Calculated properties

Task: estimate the r2SCAN+D3(BJ) result for C8H6N2S6 (P21/c).
Answer: longest C–neighbour distance in the first coordination sphere 1.449 Å

Q: What does PBEsol give for LiLuNiGe (F-43m) (on the lattice of LiLuNiSi)?
A: The electron effective mass is 0.59 m_e.

Q: What does HSE06 give for K7Au5Sb4O16 (P2)?
A: The electron effective mass is 0.56 m_e.

Q: What does r2SCAN give for Cu2CrGeSe4 (Pmn21)?
A: The magnetic moment is 0.50 Bohr magnetons per atom.

Task: estimate the r2SCAN result for alpha-MoB (+2% uniaxial strain along [001]).
Answer: density of states within about 0.2 eV of the Fermi energy 0.322 states/eV per atom, elastic strain energy 5.944 meV per atom and uniaxial stress (tension positive) 9.138 GPa

Q: What does SOGGA give for ZrVCu2Pb4 (P4mm)?
A: The mean atomic volume is 20.3 Å3/atom.

Task: estimate the HSE12s result for Hf4BP3 (Pm-3m).
Answer: calculated energy band gap 0.00 eV

Task: estimate the EAM (force field) result for FeNiCu2 (I-4m2).
Answer: elastic stiffness constant C44 91.00 GPa, Voigt-Reuss-Hill Poisson ratio ν_VRH 0.328, longitudinal wave speed cL in a polycrystal 4.837 km/s, speed of sound (shear waves, polycrystal) 2.449 km/s and θD^el 360.4 K

Task: estimate the HSE06 result for CuAsN2 (I-42d).
Answer: calculated direct band gap 1.664 eV and hole effective mass mh* harmonically averaged over directions 1.644 m_e

Task: estimate the r2SCAN result for Ag6TaNbS8 (P-4m2).
Answer: E_form -0.58 eV per atom

Q: What does HSE06 give for HfTiFe3Sb2 (R3m)?
A: The E_form is 0.00 eV per atom.

Task: estimate the LDA result for Na2SeS (P63mc) (+0.8% biaxial strain in the (10-10) plane).
Answer: electron effective mass 0.30 m_e

Task: estimate the rev-vdW-DF2 result for In3Ga2BSb6 (P3m1).
Answer: calculated energy band gap 0.00 eV

Q: What does MACE-MPA-0 (machine-learned potential) give for Ni2TiO4 (Fd-3m)?
A: The isotropic shear modulus μ (Hill approximation) is 73.16 GPa, the modulus of elasticity (Hill average) is 191.8 GPa, the elastic stiffness constant C11 is 262.8 GPa, the elastic stiffness constant C12 is 121.5 GPa, the elastic stiffness constant C44 is 74.86 GPa and the Voigt-Reuss-Hill Poisson ratio ν_VRH is 0.310.

Q: What does HSE06 give for La2CrAlO6 (P4/mmm) (on the lattice of Ac2CrAlO6)?
A: The isotropic shear modulus μ (Hill approximation) is 115.3 GPa, the modulus of elasticity (Hill average) is 281.0 GPa, the elastic stiffness constant C11 is 324.2 GPa, the elastic stiffness constant C12 is 86.33 GPa, the elastic stiffness constant C13 is 89.29 GPa and the elastic stiffness constant C33 is 320.4 GPa.

Task: estimate the HSE06 result for Au5Mn2Sb (I4/mmm).
Answer: magnetic moment 0.00 Bohr magnetons per atom

Q: What does HSE06+D3(BJ) give for C10H8N2O2Se (P-1) (remark: doubtful)?
A: The hole effective mass mh* harmonically averaged over directions is 1.706 m_e.

Task: estimate the LAK result for Pb5SiO8 (P-1).
Answer: median of the energy distribution of optical transitions 5.577 eV

Task: estimate the r2SCAN result for Al6TeO12 (R-3).
Answer: calculated direct band gap 4.418 eV

Task: estimate the EAM (force field) result for Co4PtNi3 (C2/m).
Answer: isotropic shear modulus μ (Hill approximation) 62.61 GPa, modulus of elasticity (Hill average) 168.4 GPa, Voigt-Reuss-Hill Poisson ratio ν_VRH 0.345, longitudinal wave speed cL in a polycrystal 4.880 km/s, speed of sound (shear waves, polycrystal) 2.376 km/s and θD^el 353.6 K

Q: What does OFR2 give for PtFe (R-3m)?
A: The magnetic moment is 1.60 Bohr magnetons per atom.
Experimentally, PtFe (P4/mmm) has a saturation moment per atom of 1.7 μB (magnetization).

Task: estimate the PBEsol result for beta-cristobalite SiO2 (I-42d).
Answer: electron effective mass 0.54 m_e
In the lab, SiO2 (amorphous) shows an electron mass of 0.5 m_e (film, tunnelling effective mass, thermally grown thin oxide, Fowler-Nordheim tunnelling).

Q: What does PBEsol give for Cu4SnGeTe6 (Cm) (+1% uniaxial strain along [010])?
A: The mean atomic volume is 27.2 Å3/atom.

Q: What does PET-OMat-S (machine-learned potential) give for Cs2Li4UO6 (P-3m1)?
A: The mean atomic volume is 15.2 Å3/atom.